Crystal	Symmetry	System	observed	Theory	Remark	Result
Nb-Ru-Mo compound Nb<sub>3</sub>Ru<sub>4</sub>Mo	P4/mmm	-	-	DFT (PBEsol)	without LO-TO splitting	highest Γ-point phonon frequency 193 1/cm
CuHg<sub>2</sub>BS<sub>4</sub>	I-4	-	-	HSE12s	-	electron band mass 0.17 m_0
barium copper sulfide (Ba<sub>2</sub>Cu<sub>3</sub>S<sub>5</sub>)	Cmmm	-	-	WC	-	density of states within about 0.2 eV of the Fermi energy 0.353 states/eV per atom
B-Ta2O5	C2/c	-	Ta2O5 (phase not stated): band gap = 4.2 eV (300 K)	AM05	-	calculated bandgap energy 3.07 eV
nickel telluride (NiTe<sub>2</sub>)	Pa-3	in the unit cell of PdTe<sub>2</sub>	unstrained NiTe2 (P-3m1): band gap = 0 eV (a metal, no gap)	DFT (PBEsol)	-	calculated bandgap energy 0.00 eV
Sc2CrMn2Fe	C2/m	-	-	rVV10	doubtful: it includes the strain energy of another functional's geometry	formation energy from the elements -0.08 eV/atom
ordered Hg<sub>0.75</sub>Mg<sub>0.25</sub>S	P-43m	-	-	PET-OMAD-S (machine-learned potential)	without LO-TO splitting	highest Γ-point phonon frequency 327 1/cm
Sc<sub>4</sub>AsSe<sub>3</sub>	Cmmm	+3% equibiaxial strain in (001)	-	r²SCAN+rVV10	-	mean atomic volume 21.0 A^3/atom
Ta-Mo compound TaMo<sub>4</sub>	R-3m	-	-	MACE-MPA-0 (machine-learned potential)	-	mean atomic volume 16.1 A^3/atom
Ti-Nb-Al compound Ti<sub>3</sub>NbAl<sub>4</sub>	Pm	-	-	HSE12+SOC	-	mean atomic volume 16.0 A^3/atom
half-Heusler TiCoSb	-	-	highest zone-centre phonon = 264 cm⁻¹ (half-Heusler, 300 K, Raman spectroscopy)	DFT (PBEsol)	without LO-TO splitting	highest Γ-point phonon frequency 264 1/cm
tantalum phosphide (Ta<sub>2</sub>P)	P-62m	-	-	DFT (PBEsol)	-	mean atomic volume 15.3 A^3/atom
Li<sub>10</sub>N<sub>3</sub>Br	P-6m2	+2% equibiaxial strain in (0001)	-	PBEsol+D3(BJ)	-	elastic strain energy 3.562 meV atom⁻¹; mean biaxial stress (tension positive) 2.409 GPa
Sc<sub>2</sub>Se<sub>2</sub>Te	Immm	-	-	mBEEF	-	calculated bandgap energy 1.35 eV
CaIr<sub>2</sub>SiPb	I4mm	in the unit cell of CaIr<sub>2</sub>SiGe	-	r2SCAN meta-GGA	-	frequency of the lowest Γ-point optical mode (negative values denote imaginary frequencies) 100.1 1/cm
Zr-Ga-Zn compound ZrGaZn<sub>2</sub>	I4/mmm	-	-	PET-OMAD-S (machine-learned potential)	-	formation energy from the elements -0.25 eV/atom
ErMn2Si2	I4/mmm	-	-	r2SCAN meta-GGA	-	mean atomic volume 15.7 A^3/atom
Sr-Cu-In compound Sr<sub>2</sub>CuIn<sub>3</sub>	Cm	-	-	r2SCAN meta-GGA	-	mean atomic volume 27.5 A^3/atom
Ca-Ag-Zn compound CaAg<sub>3</sub>Zn<sub>2</sub>	Cmmm	-	-	PET-OMAD-S (machine-learned potential)	-	formation energy from the elements -0.24 eV/atom
ordered ZnAl<sub>0.5</sub>Ga<sub>1.5</sub>O<sub>4</sub>	R-3m	-	-	MACE-MPA-0 (machine-learned potential)	-	formation energy from the elements -2.14 eV/atom
TiPtCu	P-6m2	-	-	SCAN+rVV10	-	mean atomic volume 14.0 A^3/atom
ordered AlP<sub>0.8</sub>As<sub>0.2</sub>	I-4m2	-3.6% strain along [100], no Poisson relaxation	-	MS-B86bl	-	calculated minimum direct energy gap 1.650 eV
Ti-V-Rh compound Ti<sub>2</sub>VRh<sub>9</sub>	P-3m1	-	-	r2SCAN meta-GGA	-	formation energy from the elements -0.60 eV/atom
lanthanum copper silicide (La<sub>2</sub>Cu<sub>3</sub>Si)	Pmm2	-	-	SevenNet-l3i5 (machine-learned potential)	-	mean atomic volume 21.2 A^3/atom